PET-OMAD-S (machine-learned potential) gives Ca2CdGeO5 (Pmm2, orthorhombic) a volume of 20 Å³/atom.
PBEsol gives HfWSi4 (F222, orthorhombic) a volume of 15 Å³/atom.
PBEsol gives Mn6IrNiN2 (P4/mmm, tetragonal) (pressurized to 5 GPa) a volume of 10 Å³/atom.
PBE predicts that Sc4Ga3BN8 (Pm, monoclinic) has a volume of 12 Å³/atom.
PBE predicts that InLiMoO4 (Cm, monoclinic) has a volume of 20 Å³/atom.
Experiment gives unstrained WP2 (C2/m) a volume of 14.60 Å³/atom (diffraction). PBE gives α-WP2 (ε_[001] = +1.2%, uniaxial) a volume of 15 Å³/atom.
PBEsol gives TiPdAl2 (Fm-3m, cubic) (pressurized to 4.5 GPa) a volume of 14 Å³/atom.
PBE+U gives Ba2SrCrO5 (I4/mcm) a volume of 17 Å³/atom.
RPBE predicts that Sr2HfSnO6 (I4/m, tetragonal) has a volume of 14 Å³/atom.
r2SCAN gives Ge2Sb2S5 (Cm, monoclinic) a volume of 24 Å³/atom.
Stillinger-Weber (force field) predicts that Cd5Zn3S4Se4 (Cm, monoclinic) has a volume of 24 Å³/atom.
PET-MAD-S 1.6+D3(BJ) (machine-learned potential) predicts that Li2BiVO6 (R3) has a volume of 10 Å³/atom.
PET-OMat-S (machine-learned potential) gives Pb2SSe (R-3m) (at 4.5 GPa) a volume of 26 Å³/atom.
MACE-MPA-0+D3(BJ) (machine-learned potential) gives YLaAl2O6 (P-3m1, trigonal) a volume of 13 Å³/atom.
SevenNet-0 (machine-learned potential) predicts that KBiO3 (R-3c, rhombohedral) has a volume of 15 Å³/atom.
When unstrained TaSnS2 (P63/mmc) is measured, the volume is 20.49 Å³/atom (diffraction). r2SCAN predicts that TaSnS2 (P6_3/mmc, hexagonal) ((0001) plane strained biaxially by -1%) has a volume of 21 Å³/atom.
PET-OMat-S (machine-learned potential) gives ScTaO4 (Cmc2_1, orthorhombic) a volume of 13 Å³/atom.
PBEsol predicts that Ga4Sn3Pb (I-42m, tetragonal) has a volume of 23 Å³/atom.
GFN1-xTB (tight binding) gives NbW3S8 (Pmm2, orthorhombic) ((010) plane strained biaxially by -1%) a volume of 17 Å³/atom.
GFN1-xTB (tight binding) predicts that Ga3PAs2 (Cm, monoclinic) (ε_[001] = -1.2%, uniaxial) has a volume of 23 Å³/atom.
As measured, unstrained LiAsO3 (R-3) has a volume of 9.48 Å³/atom (diffraction). SevenNet-0 (machine-learned potential) predicts that LiAsO3 (R-3c, rhombohedral) ((0001) plane strained biaxially by +1.5%) has a volume of 12 Å³/atom.
PET-MAD-S 1.6 (machine-learned potential) predicts that HgZnGaAs2 (P2/m, monoclinic) has a volume of 21 Å³/atom.
PBE predicts that Pb2SnNbO6 (P4/mmm, tetragonal) has a volume of 14 Å³/atom.
PBE gives L10 CoPd a volume of 13 Å³/atom.